{"compound": "VFe5Si2", "space_group": "P4/mmm, No. 123", "method": "r2SCAN", "maximum magnetic moment on an individual atom [μ_B]": 2.77, "J_s [T]": 0.00, "Fermi-level spin polarization magnitude [%]": 0.0, "energetic preference for ferromagnetism over the lowest-lying alternative ordering [meV per magnetic atom]": -30}
{"compound": "CuNb2O6", "space_group": "P21/c", "method": "r2SCAN", "V/N [Å^3/atom]": 11.5, "lab value": "CuNb2O6 (Pbcn): volume 11.26 Å³/atom (diffraction)"}
{"compound": "Cu3ScS3", "space_group": "P-31c, No. 163", "method": "HSE06", "theoretical bandgap energy [eV]": 1.95, "lab value": "Cu3ScS3 (trigonal, P-3): band gap 1.86 eV (thermal gap from conductivity)"}
{"compound": "Ca3B2N8", "space_group": "Cmmm, No. 65", "method": "PBE", "crystal density [g/cc]": 1.93, "E_compound − E_competing phases [meV per atom]": 228, "cohesive energy of the solid [eV/atom]": 5.23}
{"compound": "orthorhombic calcium metaplumbate", "method": "r2SCAN", "remark": "the crystal is unstable", "reaction energy for O2 evolution [eV per molecule]": 0.61}
{"compound": "Tl4TiTe4", "space_group": "P21/c, No. 14", "method": "r²SCAN+rVV10", "crystal density [g/cc]": 7.22, "E_compound − E_competing phases [meV per atom]": 11, "cohesive energy of the solid [eV/atom]": 3.20}
{"compound": "Gd2CuSb2", "space_group": "P63/mmc, No. 194", "method": "r2SCAN", "magnetic moment [μ_B/atom]": 0.00}
{"compound": "RaAlGeH", "space_group": "P3m1", "method": "r²SCANh", "theoretical bandgap energy [eV]": 1.37}
{"compound": "ZrBe2S", "space_group": "P4/nmm, No. 129", "method": "a learned potential, which relaxed it where DFT didn't", "volume from machine-learning force field relaxation without DFT refinement [Å^3/atom]": 13.05, "ML-potential formation energy at its own relaxed geometry [eV/atom]": -0.864, "MLIP hull distance at the MLIP-optimized geometry [meV per atom]": 135}
{"compound": "α-lead(IV) oxide", "space_group": "Pbcn, No. 60", "method": "HSE06", "theoretical bandgap energy [eV]": 0.20, "lab value": "PbO2 (β, P42/mnm): optical gap 1.7 eV"}
{"compound": "MgAlCrO4 spinel", "space_group": "Imma, No. 74", "method": "r2SCAN", "V/N [Å^3/atom]": 9.9}
{"compound": "TiFeSi", "space_group": "Ima2, No. 46", "system": "spin polarisation off", "method": "r2SCAN", "crystal density [g/cc]": 5.76, "cohesive energy of the solid [eV/atom]": 5.25, "density of states at the Fermi energy [per eV per atom]": 0.37, "lab value": "TiFeSi (ordered Fe2P-type superstructure, orthorhombic, Ima2): density 5.57 g/cm³ (directly measured density)"}